Simulation summary

DFT (PBE) run on ZrTiN2 [R-3m, rhombohedral], under biaxial strain of -1% in the (0001) plane finished: density of states within about 0.2 eV of the Fermi level = 0.370 states/eV per atom
DFT (PBE) run on HfZr3O8 [P-4m2, tetragonal], -2.4% uniaxial deformation along [001], cell otherwise fixed finished: energy relative to the unstrained cell = 6.166 meV/atom, uniaxial stress, positive in tension = -7.321 GPa
DFT (r2SCAN) run on TaWSe4, 2D sheet, +1.2% uniaxial strain along the shortest lattice vector finished: work function = 5.5 eV
DFT (PBE) run on ilmenite NiTiO3 [R-3, rhombohedral], -2.4% strain applied along the [1-100] axis finished: net moment = 0.4 μB per atom [measured: unstrained NiTiO3 (R-3): saturation moment per atom = 0.446 μB (in a saturating field, 1.5 K, pulsed-field magnetisation)]